{"formula": "In2GaPAs2", "sg": "P3m1", "case": "(11-20) surface, 6.3 Å film", "xc": "GGA-PBE", "valence band maximum below the vacuum level [eV]": 5.08}
{"formula": "tetragonal VCrO4", "sg": "I4_1md, No. 109", "case": "(110) surface plane, 4.6 Å slab", "xc": "GGA-PBE", "valence band maximum below the vacuum level [eV]": 5.96}
{"formula": "monoclinic ordered W0.5Mo0.5S2", "sg": "Pm, No. 6", "case": "2D slab, 1L", "xc": "revTPSS", "valence band maximum below the vacuum level [eV]": 5.84}
{"formula": "ZnSe", "case": "slab cut parallel to the (11-20) plane, t ≈ 8 Å, outermost Se atoms replaced with S", "xc": "GGA-PBE", "valence band maximum below the vacuum level [eV]": 6.04}
{"formula": "In2Sb6Se6TeS5", "case": "2D slab", "xc": "LAK", "remark": "doubtful", "valence band maximum below the vacuum level [eV]": 5.42}
{"formula": "trigonal ordered Sn0.5Ge0.25Si0.25", "sg": "P3m1, No. 156", "case": "(11-20) surface plane, film thickness: 4.3 Å, termination: H", "xc": "GGA-PBEsol", "valence band maximum below the vacuum level [eV]": 5.27}
{"formula": "2H-WTe2", "sg": "P6_3/mmc, No. 194", "case": "2D slab, number of layers: 4", "xc": "LDA", "valence band maximum below the vacuum level [eV]": 4.83}
{"formula": "trigonal ordered Sn0.5Ge0.5", "sg": "P3m1, No. 156", "case": "(11-20) surface plane, film thickness: 8.6 Å, termination: H", "xc": "GGA-PBEsol", "valence band maximum below the vacuum level [eV]": 4.46}
{"formula": "BN", "case": "2D slab", "xc": "GGA-PBE", "valence band maximum below the vacuum level [eV]": 5.81}
{"formula": "wurtzite MgTe", "sg": "P63mc", "case": "(10-10) surface, 7.9 Å film", "xc": "PBE+D3", "valence band maximum below the vacuum level [eV]": 5.87}
{"formula": "tetragonal SnZrSr2O6", "sg": "I4/m, No. 87", "case": "(100) surface plane, 8.7 Å slab", "xc": "GGA-PBE", "valence band maximum below the vacuum level [eV]": 5.88}
{"formula": "rhombohedral NbLiO3", "sg": "R3c, No. 161", "case": "(11-20) surface plane, 5.1 Å slab", "xc": "optB88-vdW", "valence band maximum below the vacuum level [eV]": 6.59}
{"formula": "HgSe", "sg": "P3221", "case": "(10-10) surface, 12.4 Å film", "experimental value": "HgSe (F-43m): ionisation energy 5.8 eV (photoelectric threshold)", "xc": "GGA-PBEsol", "valence band maximum below the vacuum level [eV]": 5.74}
{"formula": "cotunnite-type CaH2", "sg": "Pnma, No. 62", "case": "(010) surface plane, 3.5 Å slab", "xc": "GGA-PBE", "valence band maximum below the vacuum level [eV]": 5.38}
{"formula": "zinc-blende Si0.5Ge0.5", "case": "(110) surface plane, film thickness: 17.7 Å, termination: H", "xc": "GGA-PBEsol", "valence band maximum below the vacuum level [eV]": 4.37}
{"formula": "wurtzite GaAs", "case": "(10-10) surface plane, 10.4 Å slab", "experimental value": "GaAs (phase not stated): ionisation energy 5.47 eV (photothreshold)", "xc": "GGA-PBEsol", "valence band maximum below the vacuum level [eV]": 4.93}
{"formula": "tetragonal In3ScTe4", "sg": "I-42m, No. 121", "case": "(100) surface plane, 12.4 Å slab", "xc": "GGA-PBEsol", "valence band maximum below the vacuum level [eV]": 4.98}
{"formula": "rhombohedral NaNCO", "sg": "R3m, No. 160", "case": "(11-20) surface plane, 6.9 Å slab", "xc": "GGA-PBE", "valence band maximum below the vacuum level [eV]": 6.20}
{"formula": "rhombohedral AlBNAs", "sg": "R3m, No. 160", "case": "(11-20) surface plane, 6.5 Å slab", "xc": "GGA-PBEsol", "valence band maximum below the vacuum level [eV]": 4.97}
{"formula": "3R-MoS2", "sg": "R3m, No. 160", "case": "2D slab, number of layers: 4", "experimental value": "MoS2 (2H monolayer, P63/mmc): ionisation energy 6.02 eV (monolayer, UPS)", "xc": "r²SCAN+rVV10", "remark": "doubtful", "valence band maximum below the vacuum level [eV]": 5.38}
{"formula": "cerussite (PbCO3)", "sg": "Pnma", "case": "(010) surface, 10.5 Å film", "xc": "GGA-PBE", "valence band maximum below the vacuum level [eV]": 6.74}
{"formula": "Sn2GeS2Se4", "case": "neutral Ge-on-Sn antisite defect (next to 3 S and 3 Se) in a sheet, periodic cell with 27 atoms", "xc": "r²SCAN", "remark": "doubtful", "valence band maximum below the vacuum level [eV]": 6.04}
{"formula": "orthorhombic In2Sc2YN5", "sg": "Imm2, No. 44", "case": "(010) surface plane, 4.7 Å slab", "xc": "GGA-PBE", "valence band maximum below the vacuum level [eV]": 3.85}
{"formula": "rock-salt KCl", "sg": "Fm-3m", "case": "(001) surface, 6.2 Å film", "experimental value": "KCl (Fm-3m): ionisation energy 8.6 eV (slow-electron absorption)", "xc": "r²SCAN", "valence band maximum below the vacuum level [eV]": 6.55}
{"formula": "ordered InI0.5Cl0.5", "case": "2D slab", "xc": "GGA-PBE", "valence band maximum below the vacuum level [eV]": 4.81}
{"formula": "rhombohedral ordered GaTe0.5Se0.5", "sg": "R3m, No. 160", "case": "2D slab, number of layers: 3", "xc": "LDA", "remark": "doubtful", "valence band maximum below the vacuum level [eV]": 4.65}
{"formula": "PbCd2Br6", "case": "2D slab", "xc": "r²SCAN", "valence band maximum below the vacuum level [eV]": 7.24}
{"formula": "CoSbS", "sg": "P213", "case": "(001) surface, 5.8 Å film", "xc": "revPBE", "valence band maximum below the vacuum level [eV]": 4.16}
{"formula": "monoclinic Nb2O5", "sg": "P2_1/m, No. 11", "case": "2D slab, 1L", "experimental value": "Nb2O5 (phase not stated): ionisation energy 7.79 eV", "xc": "HSE06@PBE", "valence band maximum below the vacuum level [eV]": 10.43}
{"formula": "orthorhombic ordered In0.5Ga0.5S", "sg": "Pmn2_1, No. 31", "case": "(100) surface plane, 7.5 Å slab", "xc": "HSE06@PBE", "valence band maximum below the vacuum level [eV]": 6.41}
{"formula": "monoclinic ordered InSe0.5S0.5", "sg": "Cm, No. 8", "case": "2D slab, number of layers: 3", "xc": "LDA", "valence band maximum below the vacuum level [eV]": 5.76}
{"formula": "monoclinic Cu3KS2", "sg": "C2/m, No. 12", "case": "(100) surface plane, 19.8 Å slab", "xc": "GGA-PBEsol", "valence band maximum below the vacuum level [eV]": 3.46}